DFT results

Ta2CuHS4 in Pmma; HSE06+D3; volume 14.5 Å³/atom
Zn5BeSe4Br4 in P-42m; HSE06; theoretical band gap 3.48 eV
GaN in P63cm; r²SCAN; volume 15.6 Å³/atom; vs lab value: GaN (P63mc): volume 11.52 Å³/atom (diffraction)
K6PdH2 in P-3m1; r2SCAN+rVV10 (remark: the magnetic order is undecided); largest atomic moment 0.03 μB; magnetisation 0.01 T; size of the spin polarisation at Fermi level 4 %
ReB2-type MnB2 in P63/mmc; revTPSS; energy of formation -0.39 eV/atom; vs lab value: MnB2 (hexagonal, P6/mmm): formation enthalpy -94.1 kJ/mol (298.15 K)
W6FeO12 in R3; r²SCAN; shear modulus 54 GPa; Young's modulus 142 GPa
Hg3BeS4 in I-42m; an optimally tuned hybrid (PBE-based, with a spin-orbit correction); theoretical excess of the least direct gap over the band gap, by the optimally tuned hybrid 0.00 eV
alpha-cristobalite SiO2; HSE06; theoretical least direct gap 7.51 eV; vs lab value: SiO2 (P42/mnm): optical gap 8.75 eV (single crystal, 290 K, optical absorption threshold)
LiGaO2 in P41212; r²SCAN; density 4.05 g/cm³; energy above competing phases 17 meV/atom; cohesive energy 4.72 eV/atom; vs lab value: LiGaO2 (orthorhombic, class 2mm, Pna21): density 4.19 g/cm³
NiSrBa3O5 in P4/nmm; r2SCAN+U; largest atomic moment 1.61 μB; magnetisation 0.00 T; lead of parallel spins over the best other order -18 meV per magnetic atom
TaTiSbO6 in C2; r²SCAN; energy of formation -2.71 eV/atom
AgLaO2 in R-3m; Boltzmann equation in r2SCAN; ratio of the best direction's lattice thermal conductivity to the worst's at 300 K by the Boltzmann equation in r2SCAN 1.20; lattice thermal conductivity in its worst direction at 300 K by the Boltzmann equation in r2SCAN 7.70 W/(m K); mean width of the phonons, as a share of their frequency, in r2SCAN at 300 K 2.7 %; mean lattice thermal conductivity at 300 K by the Boltzmann equation in r2SCAN 8.21 W/(m K)
Ga2ZnIr in P42nm, temperature: 600, bands: hse06, carriers: holes, doping: 19; perturbation theory (r2SCAN); electronic permittivity, as AMSET was given it 17.9
BiScTeO6 in P212121; PBEsol; volume 13.3 Å³/atom
RbAu5 in P6/mmm; r²SCAN; net moment 0.00 μB/atom
Th2CBr2 in R-3m; r2SCAN+rVV10; width of the hyperbolic range of photon energy 0.50 eV; chroma C* 22; lightness L* 57; redness a* 0.00; yellowness b* 22; least plasma energy over polarisations 0.10 eV
NbP2 in C2/m; Meep, on r2SCAN; wire-grid extinction ratio at 365 nm 50.5 dB; wire-grid transmittance at 365 nm 58 %
Gd2SbO2 in Cmce; r²SCAN; bulk modulus 63 GPa
SrW4C4 in I4/m; r²SCAN; net moment 0.00 μB/atom
Y3CO in C2/m; r²SCAN; cohesive energy 6.09 eV/atom
GaZnBa in P6/mmm, spin-orbit: if heavy; anisotropic Eliashberg theory in r2SCAN; superconducting temperature by anisotropic Eliashberg theory in r2SCAN, with any correction for spin-orbit coupling 1.3 K
Nb2BaO6 in Pbam; r2SCAN with the gap of HSE06, with independent particles; highest principal refractive index at 450 nm 2.37
Bi2Te3(131) slab in Fddd; r²SCAN; surface energy 0.19 J/m2
NiCu2O2 in C2/c; r2SCAN+U; net moment 0.00 μB/atom